TaAu5 (Amm2), (010) surface, 4.2 Å film
functional: GGA-PBEsol
calculated band gap: 0.0 eV

HfTaGe (Pnma)
functional: DFT-LDA
calculated band gap: 0.0 eV

GdPtSi, thin (110)-oriented layer, about 7 Å thick, with palladium in place of the outermost platinum
functional: HSE
calculated band gap: 0.0 eV

ScHfZn2, thin (110)-oriented layer, about 9 Å thick, with zirconium in place of the outermost hafnium
functional: r²SCAN
calculated band gap: 0.0 eV

TaSn4S5Se5 (Cm), sheet, 1 layer
functional: r2SCAN+rVV10
calculated band gap: 0.0 eV

Sc3MnAl3Si2 (P-62m), (10-10) surface, 5.7 Å film
functional: HSE
remark: not the ground state
calculated band gap: 0.0 eV

Y2NiGe (P2_1/m)
functional: r²SCAN
calculated band gap: 0.0 eV

NiCu2Al3 (P4/mmm)
functional: HSE
calculated band gap: 0.0 eV

TaMoSi (P-62m), (10-10) surface, 6.0 Å film
functional: HSE
calculated band gap: 0.0 eV

Ta2MoGa (P4/mmm)
functional: HSE
calculated band gap: 0.0 eV

Rb2NaRhF6 (Fm-3m), (110)-oriented surface, film thickness 9.0 Å
functional: r²SCAN
calculated band gap: 2.0 eV

Sb4SeTe5 (Imm2)
functional: HSE
calculated band gap: 0.0 eV

Y3Ir (Pnma), (010) surface, 9.2 Å film
functional: HSE
calculated band gap: 0.0 eV
expt.: bulk Y3Ir (Pnma): band gap 0 eV (metallic, no gap)

BiPS (P1)
functional: HSE06+D3
remark: doubtful: the cells may differ in a second way, such as a distortion that only some of them made, so their differences needn't come from the stated change
calculated band gap: 0.9 eV

La3In2Ga2 (C2/m)
functional: r²SCAN
calculated band gap: 0.0 eV

V2WNi (P4/mmm)
functional: r2SCAN+rVV10
calculated band gap: 0.0 eV

PdIn (C2/m), (100) surface, 12.2 Å film
functional: HSE
calculated band gap: 0.0 eV
expt.: bulk PdIn (B2, Pm-3m): band gap 0 eV (a metal, no gap)

CaO2 (Immm), (001) surface, 6.8 Å film
functional: HSEsol
calculated band gap: 3.7 eV

Fr3CsH4O4 (P1)
functional: DFT-LDA
calculated band gap: 2.8 eV

KNa2VO4 (I-42m), (100)-oriented surface, film thickness 8.6 Å
functional: HSE
calculated band gap: 4.8 eV

La2Rh2Zn (C2/c)
functional: HSE
calculated band gap: 0.0 eV

Ba5Sr2 (R-3m), (11-20) surface, 6.8 Å film
functional: BEEF-vdW
calculated band gap: 0.0 eV

orthorhombic silver indium selenide, (100)-oriented surface, film thickness 11.0 Å
functional: HSE
calculated band gap: 1.6 eV
expt.: bulk AgInSe2 (I-42d): band gap 1.18 eV

PdNiCu2 (R-3m)
functional: v2-sregTM
calculated band gap: 0.0 eV